First-principles data

With HSE06, we obtain for Hf substituting for Ti in Ag2Cu2TiS4 (space group I-42m) (1 in 4) a calculated widest DOS gap near the Fermi level EF of 2.586 eV and a calculated gap between the highest occupied and lowest unoccupied levels of 2.586 eV.
With HSE06, we obtain for HfZrSn2S8 (space group I-4m2) a calculated widest DOS gap near the Fermi level EF of 1.940 eV and a calculated gap between the highest occupied and lowest unoccupied levels of 1.940 eV.
With PBE0, we obtain for the neutral nitrogen vacancy in trigonal Mg3MnN3 (space group P-3, trigonal) (42-atom cell) a calculated widest DOS gap near the Fermi level EF of 1.320 eV, a calculated gap between the highest occupied and lowest unoccupied levels of 1.320 eV, a net spin magnetisation per cell of 1 μ_B and a largest on-site spin moment of 1.976 μ_B.
Calculations on an arsenic dopant on a sulfur site (next to 4 Bi) in orthorhombic SrBi2S4 (space group Cmcm, orthorhombic) (6.25% As) with PBEsol (remark: doubtful) yield a calculated widest DOS gap near the Fermi level EF of 0.374 eV.
Calculations on In substituting for Al in Ga2AlNP2 (space group I-4m2) (1 in 5) with r2SCAN+D3(BJ) yield a calculated widest DOS gap near the Fermi level EF of 0.968 eV and a calculated gap between the highest occupied and lowest unoccupied levels of 0.968 eV.
Calculations on N substituting for O (2-fold site) in MnSeO4 (space group Pnma) (6.25% N) with r2SCANh (remark: not the ground state) yield a calculated widest DOS gap near the Fermi level EF of 1.438 eV, a calculated gap between the highest occupied and lowest unoccupied levels of 1.438 eV, a net spin magnetisation per cell of 19 μ_B and a largest on-site spin moment of 4.601 μ_B.
With HSE06@PBE, we obtain for a nitrogen dopant on an oxygen site (1-fold site) in tetragonal MoPO5 (space group P4/n, tetragonal) (5% N) a calculated widest DOS gap near the Fermi level EF of 1.756 eV, a calculated gap between the highest occupied and lowest unoccupied levels of 1.386 eV, a net spin magnetisation per cell of 3 μ_B and a largest on-site spin moment of 0.808 μ_B.
Calculations on a tungsten dopant on a titanium site in lithium niobate-type MgTiO3 (1 in 8) with DD-r2SCANH yield a calculated widest DOS gap near the Fermi level EF of 3.483 eV, a net spin magnetisation per cell of 2 μ_B and a largest on-site spin moment of 1.429 μ_B. Experiment gives undoped MgTiO3 (geikielite, R-3) a band gap of 3.7 eV.
Calculations on a neutral Ag vacancy in KAg2SbSe4 (space group I-42m) (32-atom cell) with r²SCAN (remark: doubtful: the result may have an error that comes from the set-up or the analysis) yield a calculated widest DOS gap near the Fermi level EF of 0.494 eV.
Calculations on the neutral tin vacancy in a sheet of SnPtS2Se2 (36-atom cell) with HSE06 yield a calculated widest DOS gap near the Fermi level EF of 0.987 eV and a calculated gap between the highest occupied and lowest unoccupied levels of 0.987 eV.
Calculations on cubic SiN2 (space group Pa-3, cubic) with evGW@r2SCAN yield a calculated widest DOS gap near the Fermi level EF of 7.358 eV and a calculated gap between the highest occupied and lowest unoccupied levels of 7.358 eV.
With HSE03, we obtain for cubic Ba2TiSnO6 (space group Fm-3m, cubic) a calculated widest DOS gap near the Fermi level EF of 4.286 eV and a calculated gap between the highest occupied and lowest unoccupied levels of 4.286 eV.
With HSE06, we obtain for a ruthenium dopant on a hafnium site in tetragonal HfSiO4 (space group I4_1/amd, tetragonal) (1 in 8) (remark: doubtful) a calculated widest DOS gap near the Fermi level EF of 2.688 eV. Measurements on undoped HfSiO4 (amorphous) find a band gap of 6.0 eV.
Calculations on a neutral F interstitial in HgMnF6 (space group R-3) (32-atom cell) with PBEsol yield a calculated widest DOS gap near the Fermi level EF of 1.636 eV and a calculated gap between the highest occupied and lowest unoccupied levels of 0.056 eV.
Calculations on Ni substituting for Cu in CuSiO3 (space group P21/m) (1 in 6) with HSE06 (remark: not the ground state; doubtful: the run may have ended in a false, metastable or unconverged electronic or spin state) yield a calculated widest DOS gap near the Fermi level EF of 3.840 eV, a calculated gap between the highest occupied and lowest unoccupied levels of 3.840 eV, a net spin magnetisation per cell of 5 μ_B and a largest on-site spin moment of 0.754 μ_B. In experiments on undoped CuSiO3 (dehydrated dioptase, R-3), the band gap is 3.52 eV (powder, 300 K, UV-VIS reflectance).
With DD-r2SCANH, we obtain for orthorhombic Ag3PS4 (space group Pmn2_1, orthorhombic) a calculated widest DOS gap near the Fermi level EF of 2.423 eV and a calculated gap between the highest occupied and lowest unoccupied levels of 2.423 eV. Experimentally, it has a band gap of 2.43 eV (powder, diffuse reflectance).